Simulation summary

Formula & Symmetry & Case & Method & Result & experimental value \\
\hline
Cr9Si2O15(CH3)2(BO3) & P3 & - & r²SCAN+U+rVV10 & elastic shear modulus 26 GPa; Young's modulus (Y) 61 GPa & - \\
NaCaPt6Cu2B2 & P6/mmm & (10-12) surface & r²SCAN & surface energy per unit area 1.49 J/m^2 & - \\
CaSc8SiS10 & P1, #1 & - & r²SCAN & elastic shear modulus 49 GPa; Young's modulus (Y) 120 GPa & - \\
RbPb26Se26F & Cm, #8 & - & HSEsol & average volume per atom 28.5 A^3/atom & - \\
(11-21)-oriented FeNiP surface & P-62m, #189 & slab: large & RPBE & E_ads(F) from RPBE -0.32 eV & - \\
CsHf5Nb3Zn2Bi4 & Pmm2, #25 & - & r²SCAN+rVV10 & calculated band gap E_g 0.00 eV & - \\
SrBe4O5 & C2, #5 & - & r²SCAN & average volume per atom 9.6 A^3/atom & - \\
Y2MgZrO6 & P21/c & - & r²SCAN & formation energy from the elements -3.62 eV per atom & - \\
Ba3Sr4O7 & Immm & - & r²SCAN & ρ 5.46 g cm⁻³; energy above the convex hull of competing phases 36 meV/atom; energy of cohesion 5.22 eV per atom & - \\
CuCd26Se26Br & F-43m, #216 & - & r²SCAN & formation energy from the elements -0.74 eV per atom & - \\
LiMgCuAl & Cm, #8 & - & r²SCAN & average volume per atom 15.7 A^3/atom & - \\
stannite Cu2ZnSnS4 & - & - & r²SCANh & average volume per atom 19.8 A^3/atom & Cu2ZnSnS4 (I-4): volume 20.02 Å³/atom (293 K, diffraction) \\
(001)-oriented SnTeO4F2 surface & P-42_1m, #113 & - & band alignment in G0W0 (on r²SCAN's bands) & G0W0 ionization potential 10.99 eV; EA (G0W0, most stable surface) 6.73 eV & - \\
Na2Li2Sr2CaSi2N6 & Cm, #8 & gap: HSE06, wavelength: 589, thickness: 500 & an independent-particle absorption spectrum (r²SCAN, shifted to HSE06's gap) & calculated absorption onset offset E_onset − E_g 0.31 eV; 589 nm refractive index 2.17; refractive-index anisotropy at 589 nm 0.109 & - \\
HfGe7O16 & Fmmm & - & DD-r²SCANH with spin-orbit coupling & calculated band gap E_g 4.81 eV & - \\
KBaNiUO6 & P4/nmm, #129 & - & r²SCAN+U & formation energy from the elements -2.54 eV per atom & - \\